Simulation summary

Calculations on B4C4CaSr (space group P4/mcc) with HSE12 (remark: doubtful: it includes the strain energy of another functional's geometry) yield an E − E(I422 ordering) of -0.943 meV per atom.
With r²SCAN, we obtain for O6Sr2TaZr (space group R-3) (remark: doubtful) a lattice parameter c of 14.02 Å.
With B3LYP, we obtain for Pb2SeTe (space group Cm) a computed band gap Eg of 1.3 eV. In the lab, PbSe0.5Te0.5 (alloy, Fm-3m) shows a band gap of 0.3 eV (300 K, optical gap).
Calculations on Cu2Ga2HfZr (space group P-6m2) (ε_[0001] = +0.5%, uniaxial) with MACE-MPA-0 (machine-learned potential) yield an atomic volume of 16 Å³ per atom.
With r²SCAN, we obtain for FeNi3 (space group P6_3/mmc) a near-Fermi-level density of states (DOS, window half-width ≈ 0.2 eV) of 0.648 states/eV per atom, a DOS spin polarization near EF of -60.07 %, a G_VRH of 102.2 GPa, a VRH Young's modulus of 264.5 GPa, a largest single-site spin moment (m_max) of 3.188 μ_B and a total energy with respect to the Pm-3m structure of 21.48 meV per atom. In experiments on Fe0.25Ni0.75 (Pm-3m), the ordered moment is 3.1 μB (single crystal, for Fe, 300 K, atomically ordered, neutron scattering).
With MACE-MPA-0 (machine-learned potential), we obtain for LuNiP2 (space group P4/nmm) a lowest ω_opt(Γ) (< 0 if imaginary) of -283.8 1/cm.
Calculations on NaAuTeSe2 (space group C2/c) with PET-OMat-S+D3(BJ) (machine-learned potential) yield a lowest ω_opt(Γ) (< 0 if imaginary) of 36.47 1/cm.
With HSE06, we obtain for In5Te6 (space group C2/m) (-1.5% isotropic strain within the (010) plane) a computed band gap Eg of 0.0 eV.
Calculations on MoSiZr (space group I4/mmm) with PBEsol+DMFT yield a largest paramagnetic-state d-shell local moment at long times of 0.093 μ_B, an instantaneous d-shell moment (maximum over sites) of 1.724 μ_B and a m*/m_band of 1.056.
Calculations on Al4Se5Te (space group C2) with MACE-MPA-0 (machine-learned potential) yield an atomic volume of 22 Å³ per atom.
With MEAM (force field), we obtain for Co2Fe3 (space group P-3m1) an atomic volume of 13 Å³ per atom.
Calculations on Fe7Pd2 (space group P-3m1) with SOGGA11 yield a near-Fermi-level density of states (DOS, window half-width ≈ 0.2 eV) of 1.081 states/eV per atom, a DOS spin polarization near EF of -71.68 % and a largest single-site spin moment (m_max) of 2.838 μ_B.
With r²SCAN, we obtain for Pd4In3Sb (space group Cmmm) (on the lattice of Au4In3Sb) (remark: doubtful) a near-Fermi-level density of states (DOS, window half-width ≈ 0.2 eV) of 0.532 states/eV per atom.
Calculations on AlBa2P2 (space group Cmc2_1) with optB88-vdW (remark: doubtful) yield a near-Fermi-level density of states (DOS, window half-width ≈ 0.2 eV) of 0.339 states/eV per atom.
With PBEsol, we obtain for CaIn3 (space group Pm-3m) an atomic volume of 25 Å³ per atom.
Calculations on Tl2CuNiCl6 (space group P-3m1) with PET-OMat-S (machine-learned potential) (remark: without LO-TO splitting) yield a highest phonon wavenumber at q = 0 (without LO–TO splitting) of 256 1/cm.
Calculations on NaNbS2 (space group P-6m2) with PBEsol+DMFT yield a largest paramagnetic-state d-shell local moment at long times of 0.000 μ_B and an instantaneous d-shell moment (maximum over sites) of 1.652 μ_B.
With PBEsol, we obtain for CuAl2-type CuIn2 an atomic volume of 19 Å³ per atom.
With r²SCAN, we obtain for AgCa2Pd3Sn4 (space group P-4m2) (constrained to the Ca2Pd3AgGa4 lattice) (remark: doubtful: the k-mesh, or the interpolation on it, may be too coarse) a near-Fermi-level density of states (DOS, window half-width ≈ 0.2 eV) of 0.397 states/eV per atom.
With r²SCAN, we obtain for CGaW2 (space group P6_3/mmc) a mass density of 14.09 g/cm^3, a mean nearest-neighbor separation of 2.275 Å, a lattice parameter a of 3.058 Å, a lattice parameter c of 13.07 Å and an average distance from the W site to its 3 nearest neighbors of 2.119 Å.
Calculations on Nb2AlMo (space group Fm-3m) with PBEsol yield a computed band gap Eg of 0.0 eV.
Calculations on AlLaOSi (space group P6_3mc) with r²SCAN yield a reciprocal of the direction-averaged inverse hole effective mass of 0.609 m0.
Calculations on C2H6Cl5SeTa (space group Cmc21) with r²SCAN+D3(BJ)+SOC yield a computed lowest direct bandgap of 2.470 eV.
Calculations on Ag3Se4Te (space group C2/m) with r²SCAN yield a mass density of 7.088 g/cm^3, a mean nearest-neighbor separation of 2.713 Å, a lattice parameter a of 11.11 Å, a b of 7.966 Å, a lattice parameter c of 4.063 Å and a conventional unit-cell parameter β of 91.08 degrees.